First-principles data

* orthorhombic Co-Ni-Cu compound Co₄Ni₃Cu (Pmmm), -3% uniaxial strain along [010]: LDA longest distance from Co to its first shell of neighbours 2.444 Å, mean transverse strain 1.128 %
* GeSi5 (C2/m), -4.5% uniaxial strain along [010], other dimensions held: r2SCAN (remark: doubtful: so small a gap may close between the k-points) calculated band gap 0.05 eV
* monoclinic ordered NbMoSe₂.₅Te₁.₅ (Pm): PBE+D3(BJ) energy of formation -0.60 eV/atom
* orthorhombic VW₂CN₂ (Amm2): PBEsol density of states within about 0.2 eV of the Fermi level 0.341 states/eV per atom
* monoclinic ordered Sn₀.₂₅Ge₀.₇₅S (C2/m), -2% biaxial strain in the (001) plane: WC calculated band gap 0.00 eV; vs experiment: Sn0.25Ge0.75S (Pnma): band gap 1.4 eV (nanostructure, diffuse reflectance)
* GaAl3O6 (R3): r2SCAN volume 8.8 Å³/atom
* tetragonal MgO (magnesium oxide) (P4₂/mnm), on the lattice of ZnO: PET-OMat-S (machine-learned potential) elastic constant C44 46.27 GPa, Poisson's ratio (Hill average) 0.313; vs experiment: unstrained MgO (cubic, Fm-3m): Poisson's ratio 0.18
* wurtzite AlN (P63mc): revPBE volume 10.7 Å³/atom; vs experiment: volume 10.43 Å³/atom (diffraction)
* tetragonal Pt-Co-Ni compound PtCoNi₆ (P4/mmm): PBE net moment 0.73 μB/atom
* CsCl-type rhodium aluminide, at 15 GPa: PBEsol density of states within about 0.2 eV of the Fermi level 0.235 states/eV per atom, mean Fermi velocity 6.198 10⁵ m/s
* Pb2TiRuO6 (I4/m): PBE density 8.767 g/cm³, mean distance to the nearest neighbour 2.127 Å, lattice constant a 5.604 Å, lattice constant c 7.953 Å, mean distance from the Pb site to its 12 nearest neighbours 2.807 Å
* orthorhombic yttrium scandium aluminum nitride YSc₂AlN₄ (Cccm): PET-OMAD-S (machine-learned potential) volume 11.4 Å³/atom
* tetragonal platinum zirconium phosphide PtZrP₂ (P4/nmm): PBEsol (remark: without LO-TO splitting) top optical phonon 334 cm-1
* monoclinic sodium carbonate, +3% biaxial strain in the (001) plane: mBJ (remark: doubtful) mean electron mass 4.09 m_e
* fluorite-type lutetium dihydride: PET-MAD-S 1.6 (machine-learned potential) shear modulus (Hill average) 88.44 GPa, Young's modulus (Hill average) 200.5 GPa, elastic constant C11 194.8 GPa, elastic constant C12 39.44 GPa, elastic constant C44 96.45 GPa, Poisson's ratio (Hill average) 0.134
* tetragonal Mn-Zn compound Mn₃Zn (I4/mmm): r2SCAN net moment 0.64 μB/atom
* MgZnO2 (Pmc21), -1% uniaxial strain along [100]: PET-OMat-S+D3(BJ) (machine-learned potential) energy relative to the unstrained cell 0.486 meV/atom, uniaxial stress, positive in tension -1.315 GPa
* rhombohedral manganese gallium oxide Mn₆GaO₈ (R3̄m): PBE+U calculated gap between filled and empty bands at the mesh's k-points, which can be wider than the band gap (0 if under 0.1 eV) 0.00 eV
* Zn2SnSiO6 (R3), +1.6% biaxial strain in the (0001) plane: PBE+D3(BJ) mean electron mass 0.24 m_e
* tetragonal ordered Sc₀.₅In₀.₅N (P4/mmm), -0.75% uniaxial strain along [001]: WC (remark: doubtful) hole mass (harmonic mean over directions) 0.529 m_e
* cubic zirconium platinum germanide ZrPtGe (F4̄3m): PBE mean electron mass 1.10 m_e
* 1T-tin diselenide (P3̄m1), +2% biaxial strain in the (0001) plane: vdW-DF (remark: without LO-TO splitting) top optical phonon 215 cm-1
* tetragonal lithium manganese tantalum oxide LiMnTaO₄ (P4₃22): r2SCAN calculated gap between filled and empty bands at the mesh's k-points, which can be wider than the band gap (0 if under 0.1 eV) 3.24 eV
* tetragonal GeSc₂Te₄ (I4̄m2): PET-OMat-S (machine-learned potential) (remark: without LO-TO splitting) top optical phonon 217 cm-1
* orthorhombic Sn₂CSe₆ (C222), at 6 GPa: PBEsol lattice constant a 5.588 Å, lattice constant b 12.65 Å, lattice constant c 7.089 Å, density 4.792 g/cm³, mean distance to the nearest neighbour 2.198 Å, shortest distance from Se to its first shell of neighbours 1.940 Å
* orthorhombic ordered Ba₀.₅Ca₀.₅CdSi (Pmm2): PBEsol energy of formation -0.31 eV/atom
* tetragonal Hf-Au compound HfAu₂ (I4/mmm): LAK density of states within about 0.2 eV of the Fermi level 0.502 states/eV per atom, mean Fermi velocity 3.612 10⁵ m/s
* Al3As2Sb (Pm): PBE bulk modulus 60 GPa
* trigonal ordered In₀.₂₅Ga₀.₂₅Al₀.₅Sb (P3m1), P3m1 order with 20% unlike pairs: PBEsol lattice constant a 4.404 Å, lattice constant c 14.49 Å, density 4.948 g/cm³, mean distance to the nearest neighbour 2.685 Å
* iron orthosilicate spinel, -1.5% biaxial strain in the (001) plane: PBE (remark: doubtful) energy relative to the unstrained cell 4.729 meV/atom
* tetragonal AgLi₃H₈N₄ (I4̄), +1.5% biaxial strain in the (001) plane: PBEsol energy relative to the unstrained cell 0.323 meV/atom, mean in-plane stress, positive in tension 0.741 GPa
* P3Sb (Pm): LDA elastic Debye temperature 319.5 K